According to HSEsol, MoVS3Se (space group P3m1, #156) has a highest spin magnetic moment among all atomic sites of 1.092 Bohr magnetons.
According to HSE06 hybrid DFT, NaFeI4 (space group I-4, #82) (remark: not the ground state) has a highest spin magnetic moment among all atomic sites of 3.855 Bohr magnetons.
At the DFT (PBEsol) level, Mg3Ti4Al (space group P4/mmm) (on the lattice of Mg3Sc4Al) (remark: doubtful: two programs disagree under PBEsol) shows a highest spin magnetic moment among all atomic sites of 0.865 Bohr magnetons.
At the r2SCAN+SOC level, CrFeF6 (space group R-3) (remark: not the ground state) shows a highest spin magnetic moment among all atomic sites of 4.287 Bohr magnetons and a max. abs. orbital moment on a single atom of 0.027 Bohr magnetons.
At the optB86b-vdW level, NaMoTl2F6 (space group Fm-3m, #225) shows a highest spin magnetic moment among all atomic sites of 2.580 Bohr magnetons.
At the HSE06 hybrid DFT level, Tl2NiBr5 (space group I4mm, #107) shows a highest spin magnetic moment among all atomic sites of 1.149 Bohr magnetons.
At the HSE06 hybrid DFT level, LiMnCl6 (space group C2/m, #12) shows a highest spin magnetic moment among all atomic sites of 3.266 Bohr magnetons.
At the AM05 level, Ca5VO6 (space group C2/m, #12) (remark: not the ground state) shows a highest spin magnetic moment among all atomic sites of 2.421 Bohr magnetons.
According to DFT-LDA, CaReBr5Cl (space group P1) (remark: not the ground state) has a highest spin magnetic moment among all atomic sites of 2.230 Bohr magnetons.
According to HISS, CoFCl (space group P21/m, #11) has a highest spin magnetic moment among all atomic sites of 2.707 Bohr magnetons.
At the HSE06 hybrid DFT level, Ca4Al3CoO10 (space group C2, #5) shows a highest spin magnetic moment among all atomic sites of 1.820 Bohr magnetons.
At the mBEEF level, MgMnTeO6 (space group P312, #149) (remark: not the ground state) shows a highest spin magnetic moment among all atomic sites of 2.776 Bohr magnetons.
According to DFT (PBEsol), TaV2MoO6 (space group R3, #146) (under 2.5 GPa) (remark: doubtful: it relaxed to a cell whose proportions differ from the given one's by over 8%) has a highest spin magnetic moment among all atomic sites of 1.514 Bohr magnetons.
According to HISS, TmBi2O4Br (space group P4/mmm) (-1.5% biaxial strain in the (001) plane) (remark: doubtful: the run may have ended in a false, metastable or unconverged electronic or spin state) has a highest spin magnetic moment among all atomic sites of 1.948 Bohr magnetons.
According to HSE03, NaCeS2 (space group R-3m, #166) has a highest spin magnetic moment among all atomic sites of 0.984 Bohr magnetons.
According to PBEsol+SOC, CoPtF6 (space group R-3, #148) has a highest spin magnetic moment among all atomic sites of 2.646 Bohr magnetons and a max. abs. orbital moment on a single atom of 0.124 Bohr magnetons.
At the mBEEF level, Cu2CrGaO4 (space group C2/m, #12) shows a highest spin magnetic moment among all atomic sites of 2.888 Bohr magnetons.
At the r2SCAN meta-GGA level, Fr2RhF5 (space group P4/mmm, #123) ((001) plane strained biaxially by -1%) shows a highest spin magnetic moment among all atomic sites of 0.000 Bohr magnetons, an energy relative to the unstrained structure of 0.611 meV atom⁻¹ and a mean in-plane stress σ_∥ (positive = tensile) of -0.425 GPa.
According to HSE06+D3(BJ), RuNO2F6 (space group Cmmm, #65) (under 1.5 GPa) has a highest spin magnetic moment among all atomic sites of 1.877 Bohr magnetons.
At the DFT-LDA level, InGaAlVAs4 (space group Pm, #6) (uniaxial strain ε = +2.4% along [100]) shows a highest spin magnetic moment among all atomic sites of 2.242 Bohr magnetons.
At the r2SCAN meta-GGA level, BaIr (space group R-3m, #166) (under 2 GPa) shows a highest spin magnetic moment among all atomic sites of 0.540 Bohr magnetons.
At the TASK level, NaLi2MoF6 (space group R-3, #148) (+3% [0001] uniaxial strain, lateral dimensions fixed) shows a highest spin magnetic moment among all atomic sites of 2.717 Bohr magnetons.
At the r2SCAN+D3(BJ) level, copper metasilicate (space group Pmma, #51) ((001) plane strained biaxially by +0.5%) (remark: not the ground state) shows a highest spin magnetic moment among all atomic sites of 0.723 Bohr magnetons, an energy relative to the unstrained structure of 0.331 meV atom⁻¹ and a mean in-plane stress σ_∥ (positive = tensile) of 0.936 GPa.
According to HSE12, CrS2 (space group P-3m1) has a highest spin magnetic moment among all atomic sites of 2.860 Bohr magnetons.
At the r2SCAN meta-GGA level, CoHgC4N4Se3S (space group P1, #1) (with the lattice vectors of CdHgC4N4Se3S) shows a highest spin magnetic moment among all atomic sites of 2.494 Bohr magnetons.
At the BEEF-vdW level, CuNiGe3O8 (space group Cm) (-2.25% biaxial strain in the (100) plane) shows a highest spin magnetic moment among all atomic sites of 1.601 Bohr magnetons, an energy relative to the unstrained structure of 12.92 meV atom⁻¹ and a mean in-plane stress σ_∥ (positive = tensile) of -8.567 GPa.
At the PBEsol+SOC level, FeB2O4 (space group C2/c) (remark: not the ground state) shows a highest spin magnetic moment among all atomic sites of 3.601 Bohr magnetons and a max. abs. orbital moment on a single atom of 0.091 Bohr magnetons.
At the r2SCAN meta-GGA level, CoSnCl5F (space group P1, #1) shows a highest spin magnetic moment among all atomic sites of 2.611 Bohr magnetons.
At the MN15-L level, L12-ordered NiPt3 shows a highest spin magnetic moment among all atomic sites of 0.007 Bohr magnetons.
According to vdW-DF2, Mg2Sc2MoWO8 (space group C2/m, #12) (remark: not the ground state; doubtful: the run may have ended in a false, metastable or unconverged electronic or spin state) has a highest spin magnetic moment among all atomic sites of 0.034 Bohr magnetons.
As measured, CuCrO2 (R-3m) has an ordered moment of 2.8 μB (for Cr, give or take 0.2, the largest moment of an elliptical helix, at 5 K, by neutron diffraction, on a single crystal). According to optPBE-vdW, cuprous chromite (space group Cmcm, #63) (uniaxial strain ε = +3% along [100]) has a highest spin magnetic moment among all atomic sites of 2.750 Bohr magnetons, an energy relative to the unstrained structure of 5.724 meV atom⁻¹ and a tension-positive uniaxial stress of 5.711 GPa.
According to rVV10, MgVI4 (space group R-3m, #166) (uniaxial strain ε = +2.4% along [11-20]) has a highest spin magnetic moment among all atomic sites of 2.783 Bohr magnetons, an energy relative to the unstrained structure of 2.643 meV atom⁻¹ and a tension-positive uniaxial stress of 1.038 GPa.